* CdSiAs₂ (#160), (112̄0) face, 8.2 Å film: DFT (PBEsol) calculated band-gap energy 0.3 eV; vs measured: bulk CdSiAs2 (chalcopyrite, I-42d): band gap 1.55 eV
* In2H2Cl3F (Fmmm): DFT (PBE) calculated band-gap energy 0.0 eV
* ordered SnS₀.₅Se₁.₅ (#6), two-dimensional crystal, 1 layer: rev-vdW-DF2 calculated band-gap energy 0.7 eV
* MgZnNF (#187), (112̄0) face, 5.3 Å film: PW91 calculated band-gap energy 1.3 eV
* monoclinic HfO2 (P21/c), (001) surface, 10.3 Å film: HSEsol calculated band-gap energy 5.3 eV; vs measured: bulk HfO2 (monoclinic, P21/c): band gap 6.0 eV (approximate)
* AgPt (P4/mmm): DFT (PBE) calculated band-gap energy 0.0 eV
* Mg3ZnGe2Si2N8 (P1): HSE06@PBE calculated band-gap energy 4.6 eV
* ordered LiSe₀.₇₅S₀.₂₅ (#156): r2SCAN meta-GGA calculated band-gap energy 0.6 eV
* ZrTiN2 (P-6m2): DFT (PBE) calculated band-gap energy 0.0 eV
* 4H-NbSe₂, two-dimensional crystal, 5 layers: optB88-vdW calculated band-gap energy 0.0 eV; vs measured: bulk NbSe2 (P-6m2): band gap 0 eV (a metal, no gap)
* sodium tantalum oxide (NaTaO₃) (#161): HSE06@PBE calculated band-gap energy 4.6 eV; vs measured: NaTaO3 (perovskite): band gap 4.0 eV (approximate value)
* aluminum indium gallium nitride (AlIn₂Ga₃N₆) (#8): PBE0@PBE calculated band-gap energy 2.7 eV
* alpha-NaFeO2-type KBiS₂, (112̄0) face, 10.2 Å film: HSE06@PBE calculated band-gap energy 1.8 eV; vs measured: bulk KBiS2 (R-3m): band gap 1.55 eV (powder, diffuse reflectance)
* 1T-SnSe₂: LDA (VWN) calculated band-gap energy 0.2 eV; vs measured: band gap 1.23 eV (piezoreflectance and absorption)
* MgScAlO4 (R3m), (11-20) surface, 8.2 Å film: r2SCAN meta-GGA calculated band-gap energy 4.3 eV
* yttrium gallium selenide (YGaSe₃) (#156), two-dimensional crystal, 2 layers: DFT-LDA calculated band-gap energy 0.0 eV
* InAlN2 (I-42d), (110) surface, 8.3 Å film: PBE0@PBE calculated band-gap energy 2.7 eV; vs measured: Al0.5In0.5N (alloy, wurtzite, P63mc): optical gap 2.56 eV (film, sputtered on sapphire, degenerate n-type 10^20-10^21 cm-3, Burstein-Moss shifted)
* LaCuO2, (11-20) film, about 8 Å thick, with In for the outermost La: PBEsol+D3(BJ) calculated band-gap energy 1.3 eV
* SnOS (#198), (001) face, 11.5 Å film: HSE06@PBE calculated band-gap energy 2.0 eV
* LuNi₂B₂C (#139), (100) face, 6.8 Å film: r2SCAN meta-GGA calculated band-gap energy 0.0 eV; vs measured: bulk LuNi2B2C (I4/mmm): band gap 0 eV (a metal, no gap)
* ordered Sn₀.₅Ge₀.₅S₀.₇₅Te₀.₂₅ (#6), two-dimensional crystal, 1 layer: HSE06@PBE calculated band-gap energy 0.7 eV
* gallium aluminum oxide (GaAlO₃) (#148): revPBE+D3(BJ) calculated band-gap energy 3.8 eV; vs measured: GaAlO3 (alloy, R-3c): band gap 6.45 eV (film, XPS energy-loss onset)
* orthorhombic MgGeN2 (Pna21), (100) surface, 13.9 Å film: LAK calculated band-gap energy 1.8 eV; vs measured: MgGeN2 (Pna21): band gap 4.28 eV (film, optical transmittance)
* ordered Ga₀.₅Al₀.₅As₀.₅Sb₀.₅ (#156), (112̄0) face, 6.3 Å film: HSE06 hybrid DFT calculated band-gap energy 1.1 eV